DFT results

- cubic ScCo2In [Fm-3m, #225]: HSE06 lowest zone-center optical phonon frequency (negative if imaginary) 206.8 1/cm
- tetragonal SrAuO2 [P4/mmm, #123]: r²SCAN C33 134.8 GPa, C44 25.31 GPa, Poisson's ratio (Voigt–Reuss–Hill average) 0.308, polycrystalline longitudinal sound velocity 4.520 km s⁻¹, S-wave velocity of the polycrystalline material 2.383 km s⁻¹, elastic Debye temperature θD 320.4 K
- RuB [P-6m2], +3.6% biaxial strain in the (11-20) plane: HLE17 computed electronic band gap 0.00 eV
- YTi2N3 [I4/mmm]: HSE06 density of states within about 0.2 eV of the Fermi energy 0.282 states/eV per atom
- trigonal Cd8SSe7 [P3m1, #156]: Stillinger-Weber (force field) volume per atom 27.3 Å³ per atom
- SrGeP2O8 [C2/m], +1% uniaxial strain along [010]: PBEsol strain energy per atom 0.826 meV atom⁻¹, σ_uniaxial (tensile > 0) 2.165 GPa
- orthorhombic aluminum vanadate [Cmcm, #63]: r²SCAN+rVV10 hole effective mass mh* harmonically averaged over directions 1.883 m_0
- tetragonal Cd2ZnS2Te [I-4m2, #119]: PBEsol lowest zone-center optical phonon frequency (negative if imaginary) 33.63 1/cm
- monoclinic Ca3SnPb2Se6 [C2/m, #12]: HSE06 computed electronic band gap 0.63 eV
- chalcopyrite zinc silicon phosphide, at 5 GPa: r²SCAN computed electronic band gap 1.44 eV; vs experiment: ZnSiP2 (I-42d) at ambient pressure: band gap 2.07 eV (experimental pseudodirect gap quoted from Landolt-Börnstein)
- tetragonal RuNi2Zn3 [P4/mmm, #123]: AM05 (remark: doubtful: it includes the strain energy of another functional's geometry) ΔEf -0.12 eV atom⁻¹
- Bi2TlO4F [C2/m]: SevenNet-0 (machine-learned potential) lowest zone-center optical phonon frequency (negative if imaginary) 43.55 1/cm
- trigonal AlSCl [P3m1, #156], +1% uniaxial strain along [1-100]: revTPSS computed smallest direct gap 4.141 eV
- tetragonal Cd2AsCl [I-42d, #122]: HISS computed electronic band gap 1.73 eV
- orthorhombic MgCd3STe3 [Amm2, #38]: LAK (remark: doubtful: it includes the strain energy of another functional's geometry) ΔEf -0.75 eV atom⁻¹
- hexagonal CsNdS2 [P6_3/mmc, #194], -1.5% biaxial strain in the (0001) plane: PBEsol lattice strain perpendicular to the (0001) planes 0.988 %
- monoclinic Sc6Se3Te2O [C2/m, #12]: LDA (remark: doubtful: it includes the strain energy of another functional's geometry) ΔEf -1.69 eV atom⁻¹
- Zn3GeN [Pm-3m]: r²SCAN (remark: without LO-TO splitting) highest phonon wavenumber at q = 0 (without LO–TO splitting) 413 1/cm
- cubic nickel disilicide [Fm-3m, #225], +0.75% biaxial strain in the (110) plane: LDA volume per atom 12.9 Å³ per atom; vs experiment: unstrained NiSi2 (Fm-3m): volume 13.17 Å³/atom (diffraction)
- ZrGe [Cmcm]: PET-OMAD-S (machine-learned potential) lowest zone-center optical phonon frequency (negative if imaginary) 104.4 1/cm
- tetragonal SrCdBiF [P4/nmm, #129], +2% uniaxial strain along [110]: HSE06 mean transverse strain ε_trans -0.722 %
- monoclinic Li5NbO5 [C2/m, #12]: PET-OMAD-S+D3(BJ) (machine-learned potential) volume per atom 9.3 Å³ per atom
- rhombohedral La2RuCu3 [R-3m, #166]: PBEsol computed electronic band gap 0.00 eV
- monoclinic lithium fluorosulfonate [C2/m, #12]: rev-vdW-DF2 (remark: doubtful: it includes the strain energy of another functional's geometry) ΔEf -1.91 eV atom⁻¹
- monoclinic Y2AlInO6 [P2_1/c, #14]: r²SCAN+rVV10 electron band mass 0.45 m_0
- Fe2CoGe [C2/m]: HSE12s net magnetization 2.09 μB per atom; vs experiment: Fe2CoGe (F-43m): saturation moment per atom 1.25 μB (polycrystal, 5 K, SQUID magnetometry at 5 T)
- Fe4Zn3GaAl4 [Imm2]: r²SCAN density of states within about 0.4 eV of the Fermi energy 0.771 states/eV per atom
- trigonal HfVBr6 [P-31m, #162]: HSE06+D3(BJ) electron band mass 1.06 m_0
- orthorhombic Y2Fe2Ga [Immm, #71], on the lattice of Y2Ru2Ga: LDA density of states within about 0.2 eV of the Fermi energy 1.184 states/eV per atom, spin polarisation of the electronic states near the Fermi level -33.02 %, largest on-site spin moment 1.202 Bohr magnetons
- ZnTe [F-43m], +3% shear strain between [110] and [001]: PET-OMat-S+D3(BJ) (machine-learned potential) strain energy per atom 2.252 meV atom⁻¹, σ_shear 0.868 GPa
- tetragonal TaRhIr2 [P4/mmm, #123]: PBEsol C13 241.9 GPa, C33 534.0 GPa, C44 254.8 GPa, Poisson's ratio (Voigt–Reuss–Hill average) 0.245, polycrystalline longitudinal sound velocity 5.669 km s⁻¹, S-wave velocity of the polycrystalline material 3.295 km s⁻¹
- orthorhombic In3GaSbAs3 [Amm2, #38]: PET-OMat-S (machine-learned potential) lowest zone-center optical phonon frequency (negative if imaginary) 38.38 1/cm